Calculated properties

Task: estimate the HSE06@PBE result for neutral antisite silicon on the germanium sublattice (site 2 of 2) in GeSi4 (space group R3m) (cell size N_atoms = 40).
Answer: calculated max. energy gap near EF 1.117 eV and calculated highest occupied to lowest unoccupied eigenvalue gap 1.117 eV
Measurements on Si0.8Ge0.2 (alloy, amorphous) find an optical gap of 1.62 eV (film, hydrogenated (a-Si1-xGex:H), glow discharge).

Q: What does PBE+D3(BJ) give for GaAlN2 (space group P3m1)?
A: The calculated max. energy gap near EF is 2.767 eV and the calculated highest occupied to lowest unoccupied eigenvalue gap is 2.767 eV.

Task: estimate the HSE06@PBE result for WSeTe (space group P-6m2).
Answer: calculated max. energy gap near EF 1.005 eV and calculated highest occupied to lowest unoccupied eigenvalue gap 1.005 eV

Task: estimate the PBE0 result for bismuth incorporated on the titanium sublattice in hafnium titanate (space group C2/m) (16.7% Bi substitution).
Answer: calculated max. energy gap near EF 2.062 eV, calculated highest occupied to lowest unoccupied eigenvalue gap 1.861 eV, total spin magnetic moment of the cell 1 μ_B and maximum local spin moment 0.225 μ_B
Measurements on HfTiO4 (orthorhombic, Pbcn) find an optical gap of 3.42 eV (film, annealed, indirect allowed transition, XPS Hf:Ti 0.38:0.62, optical absorption).

Q: What does PBE0 give for Bi substituting for Sb in GaAlSb2 (space group P-4m2) (1 in 16)?
A: The calculated max. energy gap near EF is 1.983 eV and the calculated highest occupied to lowest unoccupied eigenvalue gap is 1.983 eV.

Q: What does HSE06@PBE give for neutral antisite aluminum on the indium sublattice (site 2 of 3) in In3GaAl2N6 (space group P3m1) (cell size N_atoms = 36)?
A: The calculated max. energy gap near EF is 1.754 eV and the calculated highest occupied to lowest unoccupied eigenvalue gap is 1.754 eV.

Task: estimate the optB88-vdW result for phosphorus incorporated on the selenium sublattice (site 5 of 5) in CdZn4Se5 (space group Cm) (site fraction 1/15) (remark: doubtful: the moment doesn't fit the electron count, so bands are partly filled on this k-mesh).
Answer: calculated max. energy gap near EF 0.711 eV and calculated highest occupied to lowest unoccupied eigenvalue gap 0.000 eV
Experimentally, Cd0.2Zn0.8Se (alloy, zincblende, F-43m) has a band gap of 2.37 eV (film, 300 K, spectroscopic ellipsometry).

Task: estimate the DFT-HSE06 result for a neutral O interstitial in PbCdSSe (space group R3m) (28-atom cell).
Answer: calculated max. energy gap near EF 1.838 eV and calculated highest occupied to lowest unoccupied eigenvalue gap 1.838 eV

Q: What does DFT-PBE give for Sc3YAl2N6 (space group Cm)?
A: The calculated max. energy gap near EF is 2.351 eV and the calculated highest occupied to lowest unoccupied eigenvalue gap is 2.351 eV.

Q: What does HSE06+D3(BJ) give for a neutral O vacancy (next to 2 Sb and 1 Zn) in ZnSb2O4 (space group P42/mbc) (28-atom cell)?
A: The calculated max. energy gap near EF is 1.784 eV and the calculated highest occupied to lowest unoccupied eigenvalue gap is 1.784 eV.

Task: estimate the HSE06@PBE result for a neutral Ga-on-Al antisite in GaAlAsSb (space group Pmm2) (32-atom cell).
Answer: calculated max. energy gap near EF 0.632 eV and calculated highest occupied to lowest unoccupied eigenvalue gap 0.632 eV

Q: What does DFT (LDA) give for CdZn2S3 (space group R3)?
A: The calculated max. energy gap near EF is 1.261 eV and the calculated highest occupied to lowest unoccupied eigenvalue gap is 1.261 eV.

Task: estimate the DFT-PBE result for Ga3PO7 (space group R3m).
Answer: calculated max. energy gap near EF 3.753 eV and calculated highest occupied to lowest unoccupied eigenvalue gap 3.753 eV

Task: estimate the DFT-r2SCAN result for neutral xenon in an interstitial position in HfTi3O8 (space group C222) (cell size N_atoms = 36).
Answer: calculated max. energy gap near EF 2.759 eV and calculated highest occupied to lowest unoccupied eigenvalue gap 2.759 eV

Task: estimate the PBE0@PBE result for CdZn3S4 (space group P-43m).
Answer: calculated max. energy gap near EF 3.479 eV and calculated highest occupied to lowest unoccupied eigenvalue gap 3.479 eV
Experimentally, Cd0.25Zn0.75S (alloy, P63mc) has a band gap of 3.2 eV (film, optical absorption).

Task: estimate the DFT-PBE result for the neutral oxygen vacancy in hafnium(IV) silicate (space group I41/amd) (cell size N_atoms = 36).
Answer: calculated max. energy gap near EF 3.104 eV and calculated highest occupied to lowest unoccupied eigenvalue gap 3.104 eV
Experimentally, undoped HfSiO4 (amorphous) has a band gap of 6.0 eV.

Q: What does HSE06@PBE give for yttrium incorporated on the lanthanum sublattice (site 1 of 2) in La2TaNbO8 (space group C2) (site fraction 1/4)?
A: The calculated max. energy gap near EF is 5.785 eV and the calculated highest occupied to lowest unoccupied eigenvalue gap is 5.785 eV.

Task: estimate the B3LYP result for gallium incorporated on the aluminum sublattice in chalcopyrite copper aluminium disulphide (site fraction 1/8).
Answer: calculated max. energy gap near EF 3.113 eV and calculated highest occupied to lowest unoccupied eigenvalue gap 3.113 eV
Experimentally, undoped CuAlS2 (I-42d) has a band gap of 3.5 eV (optical absorption and thermoreflectance).

Task: estimate the DFT (LDA) result for neutral hydrogen in an interstitial position in Cd2TiSnO6 (space group R3) (cell size N_atoms = 40).
Answer: calculated max. energy gap near EF 2.049 eV and calculated highest occupied to lowest unoccupied eigenvalue gap 0.000 eV

Task: estimate the WC result for hafnium incorporated on the tantalum sublattice in Ba2LaTaO6 (space group R-3) (site fraction 1/4).
Answer: calculated max. energy gap near EF 3.587 eV and calculated highest occupied to lowest unoccupied eigenvalue gap 0.000 eV

Q: What does HSE06@PBE give for GeSi5N8 (space group Pm)?
A: The calculated max. energy gap near EF is 5.437 eV and the calculated highest occupied to lowest unoccupied eigenvalue gap is 5.437 eV.

Task: estimate the WC result for a freestanding sheet of Hf2ZrS3Se3.
Answer: calculated max. energy gap near EF 0.702 eV and calculated highest occupied to lowest unoccupied eigenvalue gap 0.702 eV

Task: estimate the revPBE result for galena (lead monosulfide).
Answer: calculated max. energy gap near EF 0.480 eV and calculated highest occupied to lowest unoccupied eigenvalue gap 0.480 eV
In the lab, PbS (Fm-3m) shows a band gap of 0.41 eV (bulk).

Q: What does rev-vdW-DF2 give for SnGe4STe4 (space group Cm)?
A: The calculated max. energy gap near EF is 0.402 eV and the calculated highest occupied to lowest unoccupied eigenvalue gap is 0.402 eV.